## cubic Sc2O3 [Ia-3]
DFT-r2SCAN results
shear modulus: 87 GPa
Young's modulus: 225 GPa
observed: shear modulus = 90.52 GPa (sonic resonance), Young's modulus = 229 GPa (powder, sonic resonance)